Computed values

hexagonal Hf1 N2 Zr1 (P-6m2), zirconium-site tantalum (Ta(Zr)), 1 out of 9 by DFT (r2SCAN) => lattice parameter a 3.152 Å, lattice parameter c 5.458 Å, average distance from the dopant site to its 6 nearest neighbors 2.231 Å, per-atom volume change ΔV/V_0 -0.794 %
tetragonal Co4 Mn1 Ni4 (I4/mmm), (100) slab, film 11.1 angstroms in thickness by hybrid DFT (HSE06) => near-Fermi-level density of states (DOS, window half-width ≈ 0.2 eV) 0.227 states/eV per atom, spin polarization around the Fermi energy -1.69 %, largest atomic spin magnetic moment 3.834 Bohr magnetons
tetragonal manganese dicyanamide (P42/mnm) by DFT-PBEsol (remark: not the ground state) => C13 36.82 GPa, C33 156.4 GPa, C44 6.44 GPa, largest atomic spin magnetic moment 4.190 Bohr magnetons, Poisson's ratio ν_H in the Hill approximation 0.377 [experiment: MnC4N6 (Pnnm): ordered moment = 4.61 μB (for Mn, neutron powder diffraction)]
orthorhombic Co1 Ni6 Ru5 (Immm) by PBEsol+DMFT => maximum long-time d-shell magnetic moment in the paramagnetic phase 0.877 Bohr magnetons, largest instantaneous d-shell magnetic moment 1.673 Bohr magnetons, effective mass enhancement 1.597